Crystal & Space group & System & Functional & Remark & Bulk modulus [GPa] & observed \\
\hline
alpha′-FeCo & - & - & PET-OMat-S (machine-learned potential) & - & 179 & bulk modulus = 188 GPa (300 K) \\
PtGa4 & Ccce & - & PET-MAD-S 1.6 (machine-learned potential) & doubtful: it relaxed to a cell whose proportions differ from the given one's by over 8% & 84 & - \\
Co4N & Pm-3m & lattice parameters set to Mn4N values & PBEsol & - & 240 & - \\
Sn2GeSi & Pmm2 & - & PET-MAD-S 1.6 (machine-learned potential) & - & 53 & - \\
Tl2IBr & P4/mmm & - & PBEsol & - & 19 & - \\
Zn2SeTe & P3m1 & - & PBEsol+U & - & 56 & - \\
CdZnGa4O8 & C2/m & - & SevenNet-0 (machine-learned potential) & - & 174 & - \\
GaAlO3 & R32 & on the lattice of InAlO3 & r2SCAN & - & 120 & - \\
BiAuNiSn & P3m1 & - & PET-OMat-S (machine-learned potential) & - & 85 & - \\
Mg2PBr & R3m & lattice parameters set to Mg2AsBr values & LDA & - & 27 & - \\
TiSnS4 & P-3m1 & - & vdW-DF & - & 29 & - \\
WMo4S10 & Cm & - & PET-OMat-S+D3(BJ) (machine-learned potential) & - & 58 & - \\
TaFePtNi & P4mm & - & PET-OMat-S (machine-learned potential) & - & 193 & - \\
HfO2 & P4_2/nmc & - & PBEsol & - & 207 & HfO2 (PbCl2 type, Pnma): bulk modulus = 340 GPa \\
CuCo2Ni & I4/mmm & - & EAM (force field) & - & 168 & - \\
cubic PbTiO3 & Pm-3m & Pmmm prior to relaxation & PBE & - & 172 & PbTiO3 (tetragonal perovskite, P4mm): bulk modulus = 85.7 GPa (X-ray diffraction) \\
HfNb3N4 & Pmm2 & - & PET-MAD-S 1.6 (machine-learned potential) & - & 234 & - \\
θ-TaN & P-6m2 & - & PBEsol & - & 365 & bulk modulus = 369 GPa (powder, synchrotron XRD in a diamond anvil cell to 41 GPa) \\
TaNb & Cmmm & - & revPBE & - & 182 & - \\
tetragonal ZrH2 & - & - & SevenNet-l3i5 (machine-learned potential) & - & 140 & bulk modulus = 125 GPa \\
BaWO3 & Pm-3m & - & r2SCAN & - & 206 & - \\
In5P2As3 & Imm2 & - & PBE & - & 52 & - \\
C14 Laves phase CaLi2 & - & - & PBEsol & - & 16 & - \\
InGaN2 & P-4m2 & - & PBE & - & 141 & - \\